optB88-vdW predicts that AlCoF₆ (space group R3̄, #148) has a magnetic moment of 0.50 μB/atom.

SOGGA predicts that CoHfInTi (space group P4mm, #99) (+1% [110] uniaxial strain) has a calculated band gap of 0.00 eV.

r²SCAN+rVV10 predicts that ordered SnZrS₃.₅Se₀.₅ (space group P3m1, #156) has a hole mass (harmonic mean over directions) of 0.337 m_e and a median energy of the optical transitions of 5.007 eV.

r2SCAN gives Cd2SnS3 (space group C2/c) a formation energy of -0.63 eV/atom.

MACE-MPA-0 (machine-learned potential) predicts that Sc3Y2Ga2N7 (space group R3m) has a formation energy of -1.28 eV/atom.

PBEsol gives Bi₂GeHg (space group I4̄2d, #122) a density of states within about 0.2 eV of the Fermi level of 0.187 states/eV per atom.

r²SCAN+rVV10 gives AlSbSn (space group P3̄m1, #164) (remark: doubtful: it includes the strain energy of another functional's geometry) a formation energy of -0.03 eV/atom.

PBEsol gives CdI₂O₂Sr₂ (space group C2/m, #12) (at the lattice parameters of Sr₂ZnO₂I₂) a calculated smallest direct gap of 3.235 eV.

vdW-DF-cx gives Pt₂SSe₅V (space group P3m1, #156) (remark: doubtful: it includes the strain energy of another functional's geometry) a formation energy of -0.47 eV/atom.

HSE12 predicts that Ni₄S₄Zr (space group I4̄2m, #121) has a volume of 16.5 Å³/atom.

HSE06 gives Li2HfF6 (space group P-31m) (at 6 GPa) a volume of 10.2 Å³/atom. In experiments on Li2HfF6 (P-31m) at ambient pressure, the volume is 11.06 Å³/atom (293 K, diffraction).

HSE06 gives Au₆CsFrSe₄ (space group C2/m, #12) a volume of 34.9 Å³/atom.